DFT results

At the MS-PBEl level, ordered Si$_{0.5}$Ge$_{0.4}$Sn$_{0.1}$ (C2) shows a theoretical max. energy gap near E$_{F}$ of 0.703 eV and a theoretical energy of the lowest unoccupied state relative to the highest occupied state of 0.703 eV.

At the rev-vdW-DF2 level, a neutral vacant H site (site 1 of 3) in LiYB$_{4}$H$_{16}$ (P$\bar{4}$2m) (simulation box of 44 atoms) shows a total spin moment m$_{s}$ of the cell of 1 Bohr magnetons and a largest local spin magnetic moment μ$_{spin}$ of 0.289 Bohr magnetons.

At the r²SCAN level, HfSi$_{3}$Ge$_{3}$C$_{7}$ (Cm) shows a ΔE$_{f}$ of 0.00 eV per atom.

At the vdW-DF2 level, Y$_{6}$C$_{2}$PS$_{3}$ (010) (C2/m) (11.3-Å-thick slab) shows a density of states within about 0.2 eV of the Fermi energy of 0.495 states/eV per atom.

At the PET-OMat-S (machine-learned potential) level, ScU$_{3}$Cu$_{8}$Si$_{8}$ (I4mm) shows a ΔE$_{f}$ of -0.29 eV per atom.

At the HSE06 level, PtAu$_{4}$Ag$_{4}$ (110) (I4/mmm) (12.1-Å-thick slab) (remark: doubtful) shows a work function of 4.64 eV.

At the HSE06 level, O-site P in Rb$_{3}$WO$_{3}$F$_{3}$ (R3) (1/9 substitution) shows a substitution energy of 5.43 eV.

According to r2SCAN+D3(BJ), Hf2VPtSe6Te2 (Pm) has an average volume per atom of 24.6 Å3/atom.

At the LDA level, an Al substitutional in hcp Co (1/36 substitution) shows a density of states within about 0.4 eV of the Fermi energy of 1.176 states/eV per atom, a degree of spin polarisation around E$_{F}$ of -31.75 % and a largest local spin magnetic moment μ$_{spin}$ of 1.574 Bohr magnetons.

At the HSE06 level, a thin film exposing the (11$\bar{2}$0) face of LaZrPd$_{2}$Sb$_{2}$ (thickness: approx. 9 Å, indexing: ordered cell, substitution: Gd for outermost La) (remark: doubtful: the cells may be in different spin or electronic states, so their differences needn't come from the stated change) shows a work function of 4.00 eV.

At the r²SCAN level, Sn-site vanadium in NiAs-type SnCu (1/16 substitution) shows a density of states within about 0.4 eV of the Fermi energy of 0.374 states/eV per atom, a degree of spin polarisation around E$_{F}$ of 14.83 %, a total spin moment m$_{s}$ of the cell of 3.215 Bohr magnetons and a largest local spin magnetic moment μ$_{spin}$ of 2.737 Bohr magnetons.

At the PBEsol+D3 level, a neutral vacant Cd site (site 4 of 5) in ordered CdSe$_{0.375}$Te$_{0.625}$ (Cm) (simulation box of 32 atoms) (remark: doubtful: the moment doesn't fit the electron count, so bands are partly filled on this k-mesh) shows a total spin moment m$_{s}$ of the cell of 0.744 Bohr magnetons and a largest local spin magnetic moment μ$_{spin}$ of 0.294 Bohr magnetons.

According to OFR2, Cd substituting for Sb in TiPd5Sb (P4/mmm) (1 in 4) has a density of states within about 0.4 eV of the Fermi energy of 0.468 states/eV per atom.

At the PBEsol level, Co$_{3}$IrSb$_{4}$P$_{4}$ (P1) shows an average volume per atom of 16.6 Å3/atom.

According to r²SCAN, Mg$_{2}$La$_{2}$Bi$_{2}$O (I4/mmm) has an average volume per atom of 24.5 Å3/atom.

According to PET-MAD-S 1.6 (machine-learned potential), B-site Al in Sc$_{2}$Rh$_{5}$GaB$_{2}$ (P4/mbm) (1/8 substitution) has a substitution energy of 0.54 eV.

According to HSE06, TiRu$_{2}$Ni$_{3}$Al$_{4}$ (110) (P4mm) (6.3-Å-thick slab) has a density of states within about 0.2 eV of the Fermi energy of 0.325 states/eV per atom.

At the PBEsol level, Ca-site Pd in scheelite-type CaMoO$_{4}$ (I4$_{1}$/a) (1/4 substitution) (remark: doubtful) shows a theoretical max. energy gap near E$_{F}$ of 1.248 eV. When undoped CaMoO4 (tetragonal scheelite, I41/a) is measured, the band gap is 3.79 eV (powder, UV-vis diffuse reflectance).

At the PBEsol level, Sc$_{3}$Ru$_{2}$Ni (P4/mmm) shows a ΔE$_{f}$ of -0.55 eV per atom.

According to HSE06, Pd5Se (P-1) has a theoretical band gap of 0.00 eV.

According to HSE06, Sn$_{5}$Se$_{4}$ (010) (P2$_{1}$/c) (5.7-Å-thick slab) has a theoretical band gap of 0.00 eV.

According to PBEsol+DMFT, Mn-site In in L12 MnNi$_{3}$ (Pm$\bar{3}$m) (1/8 substitution) has a max. long-lived d moment (PM state) of 3.489 Bohr magnetons and a maximum instantaneous local moment of a d shell of 3.659 Bohr magnetons.

At the HISS level, a thin film exposing the (001) face of Ir$_{2}$In$_{5}$ (approximately 11 Å thick, with La on the outermost In sites) shows a density of states within about 0.2 eV of the Fermi energy of 0.264 states/eV per atom.

According to HSE06, HfTiTaPd (110) (P4mm) (4.6-Å-thick slab) has a density of states within about 0.2 eV of the Fermi energy of 0.523 states/eV per atom.